Ge3SeTe2 (space group P3m1, no. 156), +2.4% equibiaxial strain in (0001), other strain components zero by PET-OMat-S (machine-learned potential) → lowest zone-center optical phonon frequency (negative if imaginary) 41.37 cm⁻¹
KLiSe (space group P4/nmm, no. 129), pressure: 3 GPa by DFT-PBEsol → computed lowest direct band-gap energy E_dir 3.009 eV
ZrTa2NbSi2 (space group Cm, no. 8) by r2SCAN+SOC → density of states N(E) averaged over approximately E_F ± 0.2 eV 0.580 states/eV per atom
NaYSeTe (space group I2_12_12_1, no. 24) by DFT-r2SCAN → ε(0) 9.8
Ba3Ti2O6 (space group I4/mmm, no. 139) by MACE-MPA-0 (machine-learned potential) → B_0 69 GPa
chalcopyrite ZnSnN2 (space group I-42d), +0.5% biaxial strain in the (001) plane by M06-SX → computed lowest direct band-gap energy E_dir 1.602 eV, strain energy per atom 0.046 meV per atom, avg. in-plane stress (+ = tension) 0.914 GPa
LaRu (space group Pm-3m) by OFR2 (remark: doubtful) → Fermi-surface average of v_F 6.212 10⁵ m/s
Bi3Tl3Se2STe3 (space group Cm) by OFR2 → computed bandgap energy 0.47 eV
Ba2OS (space group R-3m) by LAK → mean atomic volume 27.4 Å³/atom
Mg6CdZnSe8 (space group P4/mmm, no. 123) by DFT-PBEsol → lowest zone-center optical phonon frequency (negative if imaginary) -41.96 cm⁻¹
MnP-type NiSi (space group Pnma), +2% uniaxial strain along [100] by HSE12 → mean atomic volume 11.8 Å³/atom; vs experimental value: unstrained NiSi (Pnma): volume = 12.09 Å³/atom (diffraction)
ordered Ge0.3Si0.7 (space group R3m, no. 160), (0001) in-plane biaxial strain of +1.5% by r2SCAN-L → strain energy per atom 4.836 meV per atom, avg. in-plane stress (+ = tension) 3.020 GPa
ZrS2 (space group P6_3mc, no. 186), +3% [11-20] uniaxial strain, lateral dimensions fixed by rVV10 (remark: without LO-TO splitting) → highest optical phonon frequency at Γ 320 cm⁻¹; vs experimental value: unstrained ZrS2 (1T trigonal (phase I), P-3m1): highest zone-centre phonon = 332.7 cm⁻¹ (powder, Raman scattering)
LaIrGe3 (space group I4mm, no. 107) by SevenNet-0 (machine-learned potential) → lowest zone-center optical phonon frequency (negative if imaginary) 55.88 cm⁻¹
ScHfCo4 (space group F-43m, no. 216) by DFT-PBEsol → mean atomic volume 12.8 Å³/atom
LuCo4Ga (space group F-43m) by DFT-PBEsol → mean atomic volume 12.8 Å³/atom
zinc blende MgTe, +1% uniaxial deformation along [001] by PBEsol+D3(BJ)-ATM → mean atomic volume 32.3 Å³/atom; vs experimental value: unstrained MgTe (P63mc): volume = 32.42 Å³/atom (diffraction)
ordered Zr0.25Ti0.75Zn (space group P4mm, no. 99) by TM → density of states N(E) averaged over approximately E_F ± 0.2 eV 0.808 states/eV per atom
Ba3SrTa2O9 (space group P-3m1, no. 164), (0001) in-plane biaxial strain of -2% by DFT-r2SCAN → lowest zone-center optical phonon frequency (negative if imaginary) -81.16 cm⁻¹, one-third of the trace of the high-frequency dielectric tensor 4.079, polarization-averaged long-wavelength refractive index 2.020, optical birefringence (extraordinary minus ordinary) -0.057
Sc4Au6CuPd (space group I4mm, no. 107) by DFT-PBEsol → computed bandgap energy 0.00 eV
NbFe4Au (space group F-43m, no. 216) by DFT-PBEsol → enthalpy of formation -0.14 eV per atom
RbSnSb (space group R3m, no. 160) by mBEEF → enthalpy of formation -0.39 eV per atom
Ge3Si (space group Pmma), +1.5% biaxial strain in the (010) plane by rVV10 → mean atomic volume 23.8 Å³/atom
CsRbAg2Te2 (space group P-3m1) by DFT-PBEsol → mean atomic volume 34.7 Å³/atom